Simulation summary

## ZrSiC2 in P6_3mc, #186, under biaxial strain of +3% in the (0001) plane
HSE06 hybrid DFT results
calculated minimum direct band gap: 1.733 eV

## GeSi7 in Cm, at 2 GPa
r2SCAN meta-GGA results
calculated band gap: 0.72 eV

## Pb4SnSeTe4 in Imm2, #44
GFN1-xTB (tight binding) results
V/N: 28.2 A^3/atom

## ordered Hf1.5Ti1.5Al3C5 in P-3m1, #164
DFT (PBEsol) results
formation energy per atom: -0.55 eV per atom

## MoN (molybdenum mononitride) in P6_3/mmc, #194, under biaxial strain of -1.6% in the (0001) plane
TPSS results
DOS near E_F (about ±0.2 eV): 0.351 states/eV per atom

## beta-CuBr in P63mc
AM05 results
remark: without LO-TO splitting
highest optical phonon frequency at Γ: 177 cm-1
measured: CuBr (F-43m): highest zone-centre phonon = 138 cm⁻¹ (single crystal, 80 K, Raman)

## ordered SrHf0.5Zr0.5O3 in P4/m, #83
PBE+U results
direction-averaged hole mass m_h (harmonic mean): 1.242 m0

## In4AlN3Sb2 in R3m
DFT (PBE) results
formation energy per atom: -0.08 eV per atom

## Ba4PbZr5O15 in Cmmm
DFT (PBE) results
V/N: 15.0 A^3/atom

## α-tungstic oxide in P4/nmm, #129, under biaxial strain of -1% in the (001) plane
DFT (PBE) results
lowest optical phonon frequency at Γ (imaginary shown as negative): -100.1 cm-1

## ordered Mg0.5Cd0.5S in R3m, #160, under biaxial strain of -2% in the (0001) plane
PET-OMat-S (machine-learned potential) results
lowest optical phonon frequency at Γ (imaginary shown as negative): 58.11 cm-1

## TaVN2 in P3m1
r2SCAN meta-GGA results
DOS near E_F (about ±0.4 eV): 0.537 states/eV per atom

## YScInN3 in Imm2, #44, +1.8% shear deformation between [001] and [100]
DFT (PBEsol) results
strain-induced change in total energy: 0.930 meV atom⁻¹
σ_shear: 1.287 GPa

## Fe2Pt3Ni in P2/m, +4.5% shear strain between [001] and [010]
revTPSS results
DOS near E_F (about ±0.2 eV): 0.888 states/eV per atom
spin polarization P close to the Fermi level: -55.90 %
maximum local spin moment: 3.074 μB

## YInN2 in R-3m, #166, at the lattice parameters of ScInN2
PET-OMat-S (machine-learned potential) results
bulk elastic modulus: 253 GPa

## PbMgSeTe in P3m1, #156, at p = 4.5 GPa
DFT (PBEsol) results
direction-averaged hole mass m_h (harmonic mean): 0.393 m0

## NaYBi in I4/mmm, #139, under biaxial strain of -1.5% in the (001) plane
MACE-MPA-0 (machine-learned potential) results
strain-induced change in total energy: 4.079 meV atom⁻¹
average in-plane normal stress (+ tensile, − compressive): -1.561 GPa

## Ga3AlN4 in Amm2, +2% uniaxial strain along [010]
r2SCAN meta-GGA results
calculated band gap: 2.55 eV
measured: Al0.25Ga0.75N (alloy, amorphous): optical gap = 4.1 eV (film, from transmission cutoff near 300 nm, UV-visible transmission)

## Ta2NbMoC3 in R3m, #160, at p = 10 GPa
DFT (PBEsol) results
calculated band gap: 0.00 eV

## AgAl4 in I4/mmm
DFT (PBEsol) results
V/N: 16.2 A^3/atom

## SrGaSO2 in P4/mmm, #123, at the lattice parameters of SrFeSO2
DFT (PBE) results
DOS near E_F (about ±0.2 eV): 0.949 states/eV per atom

## tetragonal rutile vanadium dioxide, ISPIN = 1
WC results
DOS near E_F (about ±0.4 eV): 0.791 states/eV per atom

## ScTi3C4 in Cmmm, #65, under biaxial strain of +1.5% in the (010) plane
GFN1-xTB (tight binding) results
strain-induced change in total energy: 5.868 meV atom⁻¹
average in-plane normal stress (+ tensile, − compressive): 5.932 GPa

## ordered Si2.5Ge0.5C2 in R3m, #160
rVV10 results
remark: doubtful: it includes the strain energy of another functional's geometry
formation energy per atom: 0.00 eV per atom

## Pb2TiSnO6 in I4mm, #107
DFT (PBE) results
cell length a: 5.486 Å
c: 9.904 Å
density: 7.543 g/cc
average nearest-neighbor distance ⟨d_NN⟩: 2.039 Å
shortest O–X distance (X in the first shell): 1.736 Å
longest O bond length in the first coordination shell: 2.075 Å

## CdHgTe2 in P-4m2, -2% uniaxial strain along [100]
PET-MAD-S 1.6 (machine-learned potential) results
lowest optical phonon frequency at Γ (imaginary shown as negative): 15.91 cm-1

## Ba2TiVS6 in P-3m1, #164
DFT-LDA results
remark: doubtful
DOS near E_F (about ±0.2 eV): 0.354 states/eV per atom

## Li2PbGeTe4 in I-4, #82
HSE06@PBE results
calculated band gap: 0.58 eV

## Al3Cu in I4/mmm, #139
PBE+D3(BJ) results
remark: without LO-TO splitting
highest optical phonon frequency at Γ: 352 cm-1

## cubic SrTiO3 in Pm-3m, at 2 GPa
DFT (PBE) results
calculated minimum direct band gap: 2.259 eV
measured: SrTiO3 (Pm-3m) at ambient pressure: smallest direct gap = 3.85 eV (spectroscopic ellipsometry at room temperature)

## NbWSe2Te2 in P-6m2, #187, ε_[11-20] = -1%, uniaxial
rev-vdW-DF2 results
DOS near E_F (about ±0.2 eV): 0.599 states/eV per atom
strain-induced change in total energy: 1.056 meV atom⁻¹
applied uniaxial stress (σ > 0 for tension): -1.305 GPa

## Cu2O (dicopper oxide) in Pn-3m, #224
PET-OMAD-S (machine-learned potential) results
remark: without LO-TO splitting
highest optical phonon frequency at Γ: 652 cm-1
measured: highest zone-centre phonon = 79 meV (Γ4- (Γ15-) mode)